Computed values

MoIr3 (P63/mmc, #194)
functional: OFR2
V/N: 14.3 Å3/atom
observed: volume 14.29 Å³/atom (diffraction)

Nb8Ag (I4/mmm, #139)
functional: HSE
V/N: 17.8 Å3/atom

Sc2GeS (I-42d, #122)
functional: GGA-PBEsol
V/N: 25.7 Å3/atom

BaCaZnAs2 (Cmc21)
functional: GGA-PBEsol
V/N: 25.8 Å3/atom

CdV4GaC2 (P-6m2)
functional: r²SCAN
V/N: 12.5 Å3/atom

CsHg2InSe4 (I222, #23)
functional: r2SCAN+rVV10
V/N: 33.0 Å3/atom

CoV (Pm-3m, #221)
functional: HSEsol
V/N: 11.8 Å3/atom

Ba2CdB2O6 (C2/m, #12), +2% uniaxial strain along [010]
functional: DFT-LDA
V/N: 13.0 Å3/atom

BiIn (P4/mmm, #123)
functional: r²SCAN
V/N: 29.8 Å3/atom
observed: BiIn (P4/nmm): volume 29.88 Å³/atom (diffraction)

NaCdTeI (R3m, #160)
functional: PET-OMAD-S (machine-learned potential)
V/N: 31.0 Å3/atom

GaAlP2 (R3m)
functional: PET-OMAD-S (machine-learned potential)
V/N: 20.3 Å3/atom

Ta2Mn3Si (R-3m, #166)
functional: r2SCAN+rVV10
V/N: 13.3 Å3/atom